Computed values

formula & symmetry & case & observed & functional & result \\
\hline
Co(SO4)2 & P1, No. 1 & - & - & r2SCAN+U & first-order pressure coefficient of the electronic gap -63.6 meV/GPa; calculated ∂E_g/∂(ln V) 1.95 eV; calculated direct-gap volume deformation potential a_V 2.03 eV; logarithmic derivative of the magnetic moment with respect to volume 0.05; bulk modulus B 30.6 GPa \\
lanthanum tungsten nitride (LaWN3) & Ama2, No. 40 & - & - & r2SCAN shifted to the HSE06 gap & refractive index n (λ → ∞) 2.58; electronic dielectric constant 6.64; refractive index at 589 nm 2.77; birefringence in the long-wavelength limit 0.107; double refraction for 589 nm light 0.220; photon energy at which the direct absorption coefficient reaches 1 μm⁻¹ 2.45 eV \\
strontium tantalum oxide (Sr5Ta4O15) & P-3m1, No. 164 & - & - & DFT-r2SCAN & bulk-to-shear modulus ratio 2.17; P-wave velocity V_P 5.51 km/s; sound velocity v_T (shear mode) 2.94 km/s; mean acoustic wave velocity 3.29 km/s; Debye temperature 413 K; minimum lattice thermal conductivity κ_min 1.1 W/m·K \\
magnesium aluminum oxide (MgAl10O16) & R3m, No. 160 & - & - & DFT-r2SCAN & bulk modulus B 208 GPa \\
calcium lanthanum silver silicide (CaLaAgSi3) & Fmmm, No. 69 & - & - & DFT-r2SCAN & unscreened Drude ħω_p 3.04 eV; smallest principal value of unscreened ħω_p 2.21 eV; energy of the lowest plasmon mode 13.46 eV; solar absorptivity of the opaque material 54 %; visible light transmittance of a 10 nm film 27 %; width of the energy range where the principal components of Re ε differ in sign 0.00 eV \\
Ba(SH)2 & Pnma, No. 62 & - & - & DFT-r2SCAN & volume 23.6 Å³/atom \\
C12H18NiO4 & P-1, No. 2 & - & - & r2SCAN+rVV10 & electron band mass 31.00 mₑ \\
Mo2Mn3Si & P63/mmc & - & - & DFT-r2SCAN & molybdenum 4d density of states at the Fermi energy per eV per molybdenum atom 0.88; manganese 3d density of states at the Fermi energy per eV per manganese atom 0.74; silicon 3p density of states at the Fermi energy per eV per silicon atom 0.14 \\
RbNaMgCl4 & P21/m & - & - & r2SCAN+SOC & spin-splitting energy ΔE (VB) 0.00 meV; valence-band spin-splitting constant 0.00 eV Å; magnitude of the conduction-band spin splitting 0.00 meV; k-linear conduction-band spin-splitting coefficient 0.00 eV Å \\
AgB2S4O16 & P-1, No. 2 & - & - & r2SCAN shifted to the HSE06 gap & calculated optical absorption onset relative to E_g 0.21 eV; photon energy at which the direct absorption coefficient reaches 10 μm⁻¹ 3.09 eV; α at 589 nm (direct transitions only) 0.00 per μm; ideal solar cell efficiency for a 0.5 μm thick absorber with direct absorption only 9.0 % \\
intermetallic Ba2Mg2Zn3 & C2/m, No. 12 & - & - & DFT-r2SCAN & C11 49.7 GPa; C12 22.0 GPa; C13 13.3 GPa; C22 64.6 GPa; C23 16.3 GPa; C33 36.4 GPa \\
erbium silicide (ErSi) & Pnma, No. 62 & - & - & DFT-r2SCAN & position of the reflectivity dip 600 nm; R at the reflectance dip 41 % \\
tantalum boride (Ta3B4) & Immm, No. 71 & - & - & DFT-r2SCAN & interband ε_2 at 0.5 eV 57; interband ε_2 at 0.75 eV 41; interband ε_2 at 1 eV 34; interband ε_2 at 1.25 eV 26; interband ε_2 at 1.5 eV 23; interband ε_2 at 2 eV 18 \\
C2H6ClN5 & P212121, No. 19 & - & volume 11.10 Å³/atom (233 K, diffraction) & r2SCAN+rVV10 & volume 10.5 Å³/atom \\
mercury tin iodide (HgSn2I4) & R-3m, No. 166 & - & - & r2SCAN+rVV10 & V_zz(Sn) 0.73 ×10²¹ V/m²; η_Q(Sn) 0.00 \\
C40H32N2O4 & P-1, No. 2 & - & - & r2SCAN+rVV10 & volume 9.4 Å³/atom \\
Y2CuB4O10 & P21/c, No. 14 & - & - & DFT-r2SCAN & net magnetization 0.06 Bohr magnetons per atom \\
LaIn2 & Imma & - & - & DFT-r2SCAN & first-neighbor distance r(In–In) 2.91 angstrom; nearest-neighbour La–In distance 3.48 angstrom \\
intermetallic Pd4PtAu5 & P-1, No. 2 & - & - & DFT-r2SCAN & Bader partial charge averaged over Pd sites 0.09 e; Bader partial charge averaged over Pt sites -0.14 e; Bader partial charge averaged over Au sites -0.04 e \\
calcium nickel germanide (CaNi4Ge2) & P42/mnm, No. 136 & - & - & DFT-r2SCAN & real permittivity ε′ at 633 nm -7.7; Im(ε) at 633 nm 17 \\
intermetallic Ti3Fe2Ga3 & P-62m, No. 189 & - & - & DFT-r2SCAN & unscreened Drude ħω_p 3.53 eV; smallest principal value of unscreened ħω_p 2.64 eV; energy of the lowest plasmon mode 16.22 eV; −ε_1/ε_2 at 633 nm 0.05; solar absorptivity of the opaque material 41 %; visible light transmittance of a 10 nm film 21 % \\
radium ytterbium molybdenum oxide (Ra2YbMoO6) & R-3m, No. 166 & - & - & r2SCAN+U & nearest-neighbour Mo–O distance 1.98 angstrom; nearest-neighbour Yb–O distance 2.25 angstrom; nearest-neighbour Ra–O distance 2.97 angstrom \\
intermetallic GaAl4 & R-3m, No. 166 & - & - & DFT-r2SCAN & shear modulus 26.2 GPa; modulus of elasticity in tension 71.2 GPa; Poisson's ratio ν 0.36; crystallographic density D_x 3.65 g cm⁻³; bulk modulus B 84.8 GPa; universal anisotropic index 0.16 \\
Rb2Pb2Si2O7 & P-3m1 & - & - & r2SCAN+SOC & spin-splitting energy ΔE (VB) 0.00 meV; valence-band spin-splitting constant 0.00 eV Å; magnitude of the conduction-band spin splitting 0.00 meV; k-linear conduction-band spin-splitting coefficient 0.00 eV Å \\
intermetallic LaPd5Au2 & I4/mmm, No. 139 & - & - & DFT-r2SCAN & calculated bandgap 0.00 eV \\
Pb2ZnPuO8 & C2/m & - & - & DFT-HSE06 & calculated E_g (direct) 2.45 eV \\
intermetallic ZrTi2Ir2In3 & Amm2, No. 38 & - & - & DFT-r2SCAN & formation energy -0.63 eV atom⁻¹ \\
SrLaFeSnO6 & Pc, No. 7 & - & - & r2SCAN+U & bulk-to-shear modulus ratio 2.08; P-wave velocity V_P 6.54 km/s; sound velocity v_T (shear mode) 3.54 km/s; mean acoustic wave velocity 3.95 km/s; Debye temperature 503 K; minimum lattice thermal conductivity κ_min 1.4 W/m·K \\
alpha-YbPdSn & - & Mössbauer signal from 119Sn nuclei & - & DFT-r2SCAN & Sn isomer shift relative to CaSnO3 or SnO2 1.84 mm/s; QS(Sn) 0.88 mm/s; V_zz(Sn) -10.6 ×10²¹ V/m²; η_Q(Sn) 0.11 \\
Ba3CaSb2O9 & P-3m1, No. 164 & - & - & DFT-r2SCAN & abs(C_Q) for Sb 91.1 MHz; frequency of the uppermost Sb NQR line 27.3 MHz \\
rubidium lithium antimonide (RbLi2Sb) & Pmmn, No. 59 & - & - & r2SCAN+rVV10 & ΔE_hull 0.0 meV per atom; energy of cohesion 2.40 eV atom⁻¹; crystallographic density D_x 3.16 g cm⁻³; formation energy with SOC -0.684 eV atom⁻¹ \\
K2NiF4-type Pr2NiO4 & - & - & - & r2SCAN+U & electron band mass 0.47 mₑ \\